{"formula": "rhombohedral MoS2", "case": "+3% [0001] uniaxial strain", "xc": "PET-OMat-S+D3(BJ) (machine-learned potential)", "mean atomic volume [Å³ per atom]": 18, "lab value": "unstrained MoS2 (R3m): volume = 17.68 Å³/atom (diffraction)"}
{"formula": "TiRuAl2", "sg": "F-43m", "case": "8 GPa", "xc": "HSE06", "mean atomic volume [Å³ per atom]": 14}
{"formula": "Ta2Pb", "sg": "Cmcm", "xc": "HSE06", "mean atomic volume [Å³ per atom]": 20}
{"formula": "AgInSe2", "sg": "P3m1", "xc": "PBEsol", "mean atomic volume [Å³ per atom]": 28, "lab value": "AgInSe2 (I-42d): volume = 27.27 Å³/atom (diffraction)"}
{"formula": "C16 RhZr2", "xc": "SevenNet-l3i5 (machine-learned potential)", "mean atomic volume [Å³ per atom]": 20}
{"formula": "CaRh2TlSi", "sg": "I4mm", "case": "5 GPa", "xc": "HSE06", "mean atomic volume [Å³ per atom]": 18}
{"formula": "FeIrRh3", "sg": "Cm", "xc": "PBEsol", "remark": "not the ground state", "mean atomic volume [Å³ per atom]": 13}
{"formula": "Ba2C2Te", "sg": "C2/m", "xc": "HISS", "mean atomic volume [Å³ per atom]": 31}
{"formula": "VRh7", "sg": "Fm-3m", "xc": "HSE06", "mean atomic volume [Å³ per atom]": 13}
{"formula": "GeSi2", "sg": "Imma", "case": "6 GPa", "xc": "LDA", "mean atomic volume [Å³ per atom]": 19}
{"formula": "BaZrF6", "sg": "Cmme", "xc": "mBEEF", "mean atomic volume [Å³ per atom]": 15, "lab value": "volume = 15.02 Å³/atom (293 K, diffraction)"}
{"formula": "PtLiZn", "sg": "I4mm", "xc": "HISS", "mean atomic volume [Å³ per atom]": 13}
{"formula": "LaCN2Br", "sg": "P2_1/m", "xc": "AM05", "mean atomic volume [Å³ per atom]": 17}
{"formula": "Be4Se3O", "sg": "P-43m", "xc": "r²SCAN-L", "mean atomic volume [Å³ per atom]": 14}
{"formula": "ordered In0.75Ga0.25P0.25As0.75", "sg": "P3m1", "xc": "HSE06", "mean atomic volume [Å³ per atom]": 26}
{"formula": "Pt3Te4Se2", "sg": "R3", "xc": "rev-vdW-DF2", "mean atomic volume [Å³ per atom]": 24}
{"formula": "Cu2InScO4", "sg": "C2/m", "xc": "PBEsol+U", "mean atomic volume [Å³ per atom]": 13}
{"formula": "Rb2InBiI6", "sg": "R3", "xc": "PET-OMAD-S (machine-learned potential)", "mean atomic volume [Å³ per atom]": 46}
{"formula": "Mg2PtAg", "sg": "Cmmm", "xc": "PBEsol", "remark": "doubtful: it relaxed to a cell whose proportions differ from the given one's by over 8%", "mean atomic volume [Å³ per atom]": 16}
{"formula": "ordered Cd0.75Zn0.25S0.125Se0.875", "sg": "P3m1", "case": "biaxial ε∥ = +1.5%, (0001) plane", "xc": "HSE06", "mean atomic volume [Å³ per atom]": 28}
{"formula": "RbAgTe", "sg": "P4/nmm", "xc": "BEEF-vdW", "mean atomic volume [Å³ per atom]": 35}
{"formula": "ordered Hg0.25Zn0.75Se0.25Te0.75", "sg": "R3m", "case": "2 GPa", "xc": "r2SCAN", "mean atomic volume [Å³ per atom]": 28}
{"formula": "KCsMg2As2", "sg": "P4mm", "xc": "PBEsol+D3", "mean atomic volume [Å³ per atom]": 28}
{"formula": "Mg2Cd4S3Se3", "sg": "P3m1", "case": "1.5 GPa", "xc": "r2SCAN", "mean atomic volume [Å³ per atom]": 26}